Computed values

When Al2BN3 (P3m1) is calculated with HSE06, the calculated minimum direct band gap is 5.840 eV.
When AlSbO4 (P3121) is calculated with HSE06, the calculated minimum direct band gap is 4.487 eV.
When ordered Sn0.25Ge0.125Si0.625 (Cmm2) is calculated with HSE06, the calculated minimum direct band gap is 0.714 eV.
When TiGeSiO6 (P2) (-3% uniaxial strain along [010]) is calculated with GLLB-SC, the calculated minimum direct band gap is 6.978 eV.
We ran HSEsol on Cd2SeTe (R3m) (+2.4% biaxial strain in the (0001) plane, other dimensions held) and found that its calculated minimum direct band gap is 0.829 eV.
When BaAl2TiO6 (P4/mmm) is calculated with PBEsol, the calculated minimum direct band gap is 0.898 eV.
When In4Al2B2Sb3As5 (Amm2) is calculated with r2SCAN (remark: doubtful: the gap is so narrow that the bands may be crossed or inverted), the calculated minimum direct band gap is 0.088 eV.
When AuAlF4 (Cmmm) (on the lattice of AgAlF4) is calculated with MS2, the calculated minimum direct band gap is 0.941 eV.
We ran PBEsol on ferroelectric orthorhombic HfO2 and found that its calculated minimum direct band gap is 4.557 eV. In the lab, HfO2 (monoclinic, P21/c) shows a smallest direct gap of 5.61 eV (powder, 300 K, diffuse reflectance).
We ran PBEsol on zincblende BP and found that its calculated minimum direct band gap is 3.380 eV. When BP (F-43m) is measured, the smallest direct gap is 4.25 eV (film, photo- and electroreflectance).
We ran PBEsol on a 2D sheet of SnBiSbTe4 and found that its calculated minimum direct band gap is 0.847 eV.
We ran LDA on ordered Ga0.25Al0.75N (P3m1) (+0.8% uniaxial strain along [0001]) and found that its calculated minimum direct band gap is 3.450 eV. Experimentally, Ga0.25Al0.75N (alloy, wurtzite, P63mc) has a band gap of 5.25 eV (film, 300 K, deep-UV photoluminescence).
When a 2D sheet of HfS2 (on the lattice of TiS2) is calculated with HSEsol, the calculated minimum direct band gap is 2.239 eV.
When Si4Ge3Sn (Pm) (-0.75% biaxial strain in the (100) plane) is calculated with HSEsol, the calculated minimum direct band gap is 0.454 eV.
We ran r2SCAN0 on YScGaN3 (Imm2) and found that its calculated minimum direct band gap is 3.837 eV.
When Ga3P2Sb (I-4m2) is calculated with PBEsol0, the calculated minimum direct band gap is 1.843 eV. Measurements on Ga3P2Sb (alloy, F-43m) find a band gap of 1.7 eV (film, spectroscopic ellipsometry).
When TiSiO4 (F-43m) is calculated with HSE06, the calculated minimum direct band gap is 6.055 eV.
When a 2D sheet of WS2 is calculated with WC, the calculated minimum direct band gap is 1.794 eV.
We ran PBE+D3(BJ) on GaAlO3 (R3c) and found that its calculated minimum direct band gap is 3.900 eV. In the lab, GaAlO3 (alloy, R-3c) shows a band gap of 6.45 eV (film, XPS energy-loss onset).
When Ga2AlPAs2 (I-4m2) (-0.75% uniaxial strain along [100]) is calculated with PBE0@PBE, the calculated minimum direct band gap is 2.798 eV.
When As2Se3 (C2/m) (+1.5% biaxial strain in the (100) plane) is calculated with HSE06@PBE, the calculated minimum direct band gap is 1.064 eV. Measurements on unstrained As2Se3 (phase not stated) find a smallest direct gap of 2.2 eV (single crystal, optical absorption and photoconduction).
We ran GW (G0W0@LDA) on ordered Ge0.25Si0.75 (P3m1) and found that its calculated minimum direct band gap is 1.138 eV.
We ran TASK on SnSi7 (R3) (at 1.5 GPa) (remark: doubtful: the gap is so narrow that the bands may be crossed or inverted) and found that its calculated minimum direct band gap is 0.172 eV.
We ran HSE06 on ordered Ge0.125Si0.875 (P-43m) (-3.6% biaxial strain in the (001) plane) and found that its calculated minimum direct band gap is 0.786 eV.
When ordered Si0.125Ge0.875 (P-43m) (+1% biaxial strain in the (110) plane) is calculated with HSE06 (remark: doubtful: the step to a band edge, which was taken from another method's bands, may not hold here), the calculated minimum direct band gap is 0.737 eV.
When ordered Na0.75Li0.25NbO3 (C2) (-0.75% biaxial strain in the (001) plane) is calculated with HSE06@PBE, the calculated minimum direct band gap is 5.893 eV.
We ran GW (G0W0@PBE) on rock-salt YN (Fm-3m) and found that its calculated minimum direct band gap is 1.106 eV. In the lab, YN (Fm-3m) shows a smallest direct gap of 1.45 eV (powder, optical absorption edge).
When SnZnS2 (P-6m2) is calculated with PBE0@PBE, the calculated minimum direct band gap is 2.901 eV.
We ran PBE+D4 on ordered Al0.75Ga0.25P (P-43m) (-1.5% uniaxial strain along [001]) and found that its calculated minimum direct band gap is 1.482 eV.
We ran HSE06@PBE on GaN (P63/mmc) and found that its calculated minimum direct band gap is 2.716 eV. When GaN (hexagonal, P63mc) is measured, the band gap is 3.36 eV (300 K).
When GaAl2N2Sb (P21) is calculated with HSE06@PBE, the calculated minimum direct band gap is 1.711 eV.
We ran r2SCAN on willemite-II Si3N4 (I-43d) and found that its calculated minimum direct band gap is 4.785 eV. In the lab, Si3N4 (cubic spinel, Fd-3m) shows a band gap of 4.8 eV (powder, soft X-ray absorption and emission spectroscopy).